{"formula": "Pt2SeS3", "sg": "C2/m", "xc": "DFT-HSE06", "theoretical least direct gap [eV]": 1.84, "theoretical band gap with spin-orbit coupling [eV]": 1.47, "theoretical least direct gap with spin-orbit coupling [eV]": 1.85}
{"formula": "double perovskite NbCrSr2O6", "xc": "DFT-HSE06", "theoretical least direct gap [eV]": 3.60}
{"formula": "Sn2Ga2Ca2O9", "sg": "Pbcn", "xc": "DFT-HSE06", "theoretical least direct gap [eV]": 4.24, "theoretical band gap with spin-orbit coupling [eV]": 4.24, "theoretical least direct gap with spin-orbit coupling [eV]": 4.24}
{"formula": "Pb3GeSe4", "sg": "R3m", "xc": "DFT-HSE06", "theoretical least direct gap [eV]": 0.75, "theoretical band gap with spin-orbit coupling [eV]": 0.40, "theoretical least direct gap with spin-orbit coupling [eV]": 0.40}
{"formula": "C9H10ClNO", "sg": "P-1", "xc": "DFT-HSE06", "theoretical least direct gap [eV]": 2.85, "theoretical band gap with spin-orbit coupling [eV]": 2.79}
{"formula": "Cr4Co3LaO12", "sg": "Im-3", "xc": "r²SCAN+U", "theoretical least direct gap [eV]": 1.07}
{"formula": "Cu2La2O5", "sg": "C2/m", "xc": "DFT-HSE06", "theoretical least direct gap [eV]": 3.26}
{"formula": "InCa3As3", "sg": "Pnma", "xc": "DFT-HSE06", "theoretical least direct gap [eV]": 1.36, "theoretical band gap with spin-orbit coupling [eV]": 1.27}
{"formula": "TiIn2SrF8", "sg": "P2/m", "xc": "DFT-HSE06", "theoretical least direct gap [eV]": 2.11, "theoretical band gap with spin-orbit coupling [eV]": 1.97}
{"formula": "NaGeTaO5", "sg": "C2/c", "xc": "DFT-HSE06", "theoretical least direct gap [eV]": 5.16, "theoretical band gap with spin-orbit coupling [eV]": 5.14, "theoretical least direct gap with spin-orbit coupling [eV]": 5.14}
{"formula": "ordered Na0.5Li0.5F", "sg": "R-3m", "xc": "DFT-HSE06", "theoretical least direct gap [eV]": 9.60, "theoretical band gap with spin-orbit coupling [eV]": 9.58}
{"formula": "Ti2MgO4", "sg": "Imma", "xc": "DFT-HSE06", "theoretical least direct gap [eV]": 2.26}
{"formula": "anatase-type ZrO2", "xc": "DFT-r2SCAN", "theoretical least direct gap [eV]": 4.71, "lab value": "ZrO2 (monoclinic, P21/c): smallest direct gap 5.3 eV (electron energy loss spectroscopy)"}
{"formula": "Na2CeCO7P", "sg": "P2_1/m", "xc": "DFT-HSE06", "theoretical least direct gap [eV]": 4.55}
{"formula": "CeHO", "sg": "R-3m", "xc": "DFT-HSE06", "theoretical least direct gap [eV]": 2.52}
{"formula": "ZnSr2N2", "sg": "I4/mmm", "xc": "GW (G0W0@r²SCAN)", "theoretical least direct gap [eV]": 1.98, "quasiparticle weight at valence top": 0.72, "quasiparticle weight at conduction bottom": 0.78, "theoretical band gap with spin-orbit coupling [eV]": 1.95, "theoretical least direct gap with spin-orbit coupling [eV]": 1.95}
{"formula": "CsK2Fe3P4O14Cl", "sg": "P-1", "xc": "r²SCAN+U", "theoretical least direct gap [eV]": 3.22}
{"formula": "Co2SrO4", "sg": "Pmmn", "xc": "DFT-HSE06", "theoretical least direct gap [eV]": 4.10, "theoretical band gap with spin-orbit coupling [eV]": 4.02}
{"formula": "TmHoNa2Se4", "sg": "P2/m", "xc": "DFT-HSE06", "remark": "4f levels left out", "theoretical least direct gap [eV]": 2.66}
{"formula": "ZnSrBaS3", "sg": "Pnma", "xc": "DFT-HSE06", "theoretical least direct gap [eV]": 3.12, "theoretical band gap with spin-orbit coupling [eV]": 3.10}
{"formula": "RuNdBa2O6", "sg": "C2/m", "xc": "DFT-HSE06", "remark": "4f levels left out", "theoretical least direct gap [eV]": 2.46}
{"formula": "TaInZn2N4", "sg": "Pmn2_1", "xc": "DFT-HSE06", "theoretical least direct gap [eV]": 3.16, "theoretical band gap with spin-orbit coupling [eV]": 2.95, "theoretical least direct gap with spin-orbit coupling [eV]": 3.16}
{"formula": "Fr2RbTaPo4", "sg": "I-42m", "xc": "DFT-HSE06", "theoretical least direct gap [eV]": 1.83, "theoretical band gap with spin-orbit coupling [eV]": 1.34, "theoretical least direct gap with spin-orbit coupling [eV]": 1.34}
{"formula": "Cs2NbF7", "sg": "C2/c", "xc": "DFT-r2SCAN", "theoretical least direct gap [eV]": 5.22}
{"formula": "NaH3F4", "sg": "R-3c", "xc": "DFT-r2SCAN", "theoretical least direct gap [eV]": 8.12}
{"formula": "RbNTeO3F4", "sg": "P-1", "xc": "DFT-HSE06", "theoretical least direct gap [eV]": 5.43, "theoretical band gap with spin-orbit coupling [eV]": 5.39, "theoretical least direct gap with spin-orbit coupling [eV]": 5.41}
{"formula": "La3Te4Br", "sg": "Pnma", "xc": "DFT-HSE06", "theoretical least direct gap [eV]": 0.48, "theoretical band gap with spin-orbit coupling [eV]": 0.28, "theoretical least direct gap with spin-orbit coupling [eV]": 0.28}
{"formula": "ScFeO2Br2", "sg": "Pmm2", "xc": "DFT-HSE06", "theoretical least direct gap [eV]": 2.80}
{"formula": "TlHgCoCl5", "sg": "C2/c", "xc": "DFT-HSE06", "theoretical least direct gap [eV]": 3.04, "theoretical band gap with spin-orbit coupling [eV]": 3.03}
{"formula": "ordered NaMg0.5Cd0.5Cl3", "sg": "R3", "xc": "DFT-HSE06", "theoretical least direct gap [eV]": 5.25, "theoretical band gap with spin-orbit coupling [eV]": 5.16}
{"formula": "MoMgO4", "sg": "Cmcm", "xc": "DFT-HSE06", "theoretical least direct gap [eV]": 5.48, "theoretical band gap with spin-orbit coupling [eV]": 5.43, "lab value": "MoMgO4 (C2/m): band gap 4.97 eV (single crystal, optical absorption edge), optical gap 4.97 eV (the energy at which the edge's Urbach tails converge, from 100 to 500 K, by optical absorption, on a single crystal)"}
{"formula": "CdCl2", "sg": "R-3m", "xc": "DFT-HSE06", "theoretical least direct gap [eV]": 5.13, "theoretical band gap with spin-orbit coupling [eV]": 4.91, "lab value": "band gap 6.4 eV (single crystal, near-normal-incidence reflectance)"}